Calculated properties

Formula; Symmetry; System; observed; Method; Remark; Result
Ba4B11O20F; Cmc21; -; volume 12.04 Å³/atom (296 K, diffraction); r2SCAN+D4; -; volume 12.0 Å³ per atom
RbCoF3; Pm-3m; -; static permittivity 6.32 (infrared reflectivity fit); PBEsol; -; static dielectric constant 7.8
wurtzite BeO; P63mc; -; bulk modulus 220.1 GPa (adiabatic); PET-MAD, Reuss's bound at 300 K, on a structure that the potential relaxed and DFT didn't; -; bulk modulus 203 GPa
trigonal Li2ZrF6; P-31m; -; a = 4.98, c = 4.66 Å (diffraction); rVV10; -; "lattice constant a 4.987 Å; lattice constant c 4.674 Å"
beryl (Be3Al2Si6O18); -; -; a = 9.206, c = 9.205 Å (beryl, X-ray diffraction); PBE+D3; -; "lattice constant a 9.268 Å; lattice constant c 9.237 Å"
berthierite (FeSb2S4); -; -; formation enthalpy -256.2 kJ/mol (298.15 K, critical compilation of equilibrium and calorimetric data); r2SCANh; -; formation energy -0.40 eV per atom
BaCuTeF; P4/nmm; -; a = 4.43, c = 9.371 Å (cell quoted from ICSD entry 245624); r2SCAN+rVV10; -; "lattice constant a 4.405 Å; lattice constant c 9.288 Å"
pyrite-type NiS2; -; on the r2SCAN structure; -; B3LYP; -; calculated least direct gap 2.44 eV
CsNbB2O6; Pmn21; -; volume 14.58 Å³/atom (diffraction); rev-vdW-DF2; -; volume 14.7 Å³ per atom
LaNi12B6; Cmc21; -; a = 9.598, b = 7.414, c = 11.075 Å (diffraction, on the paper's own axes); r2SCAN0; -; "lattice constant a 9.446 Å; lattice constant b 7.333 Å; lattice constant c 10.980 Å"
rock-salt RbF; Fm-3m; -; C44 9.1 GPa (rock salt, single crystal); vdW-DF-cx; -; "elastic constant C33 58.1 GPa; elastic constant C44 10.0 GPa; elastic constant C66 10.0 GPa"
Zr2SnC MAX phase; P6_3/mmc; -; Young's modulus 178 GPa; HSE06; -; "isotropic shear modulus 89.7 GPa; isotropic Young's modulus 221 GPa; isotropic Poisson's ratio 0.233; elastic constant C11 248 GPa; elastic constant C12 68.0 GPa; elastic constant C13 90.8 GPa"
inverse spinel NiFe2O4; Imma; -; -; PBE; -; volume 10.3 Å³ per atom
sperrylite (PtAs2); -; -; -; PBE0; -; calculated least direct gap 2.06 eV
t-ZrO2; -; -; static permittivity 26 (tetragonal, ceramic, 298 K, at 100 kHz); r2SCAN; -; static dielectric constant 56.7
triclinic Tl4Ta2S11; P-1; -; -; PBE0; -; calculated band gap 3.05 eV
monoclinic TiCl4; P2_1/c; -; volume 29.62 Å³/atom (150 K, diffraction); LAK; -; volume 28.7 Å³ per atom
orthorhombic NaBaP3O9; P2_12_12_1; -; -; optB86b-vdW; -; calculated band gap 5.54 eV
Hg3AsS4Cl; P63mc; -; -; RPBE; it relaxed far from the starting structure; formation energy -0.14 eV per atom
Al2W3O12; Pbcn; -; -; r2SCAN; -; bulk modulus 54 GPa
CaTa4O11; P6322; -; -; revPBE+D3; of the electrons alone, at long wavelengths; "refractive index 2.26; birefringence 0.0643"
pyrochlore Y2Ti2O7; -; -; -; r2SCAN0; without LO-TO splitting; highest zone-center phonon frequency 821 cm⁻¹
rhombohedral CrF3; R-3c; -; -; optB86b-vdW; in its own antiferromagnetic order; net magnetic moment 0.00 μB per atom
orthorhombic Cs3Cu2I5; Pnma; -; a = 10.174, b = 11.653, c = 14.362 Å (diffraction, on the paper's own axes); vdW-DF3-opt2; -; "lattice constant a 10.057 Å; lattice constant b 11.536 Å; lattice constant c 14.108 Å"